Calculated properties

| crystal | symmetry | case | experiment | method | remark | result |
|---|---|---|---|---|---|---|
| MnCrB2 | Amm2 | fixed WCrB2 cell | - | OFR2 | - | density of states within about 0.2 eV of the Fermi energy 0.592 states/eV per atom; mean Fermi velocity ⟨v_F⟩ 2.205 10⁵ m/s; electron spin polarization in an energy window around E_F 31.88 %; maximum local spin moment 2.596 Bohr magnetons |
| RbAgH2Br4 | I222 | - | - | MN12-SX | - | calculated electronic band gap 3.69 eV |
| HfIn3N4 | Pm-3m | - | - | r2SCAN | - | cell length a 4.674 angstrom; ρ 9.415 g/cc; average nearest-neighbour interatomic distance 2.337 angstrom; shortest In–X distance (X in the first shell) 2.337 angstrom; distance from In to its farthest first-shell neighbor 2.337 angstrom |
| Mg2CdZnS4 | I-42m | - | - | PET-OMAD-S (machine-learned potential) | - | Hill shear modulus 19.93 GPa; E_VRH 53.96 GPa; elastic modulus C11 77.87 GPa; elastic modulus C12 54.75 GPa; elastic modulus C13 53.43 GPa; elastic modulus C33 75.64 GPa |
| CaHgO2 | P63/mmc | - | - | PBEsol | - | m_e* 0.58 mₑ |
| InGa3Al2As6 | Pmm2 | - | - | r2SCAN | - | incompressibility 71 GPa |
| MoP2 | Fd-3m | - | MoP2 (orthorhombic Cmc21): band gap 0 eV (metallic, no gap) | rev-vdW-DF2 | - | calculated electronic band gap 0.00 eV |
| MgTi | Cmme | - | - | mBEEF | doubtful: it includes the strain energy of another functional's geometry | formation enthalpy 0.03 eV per atom |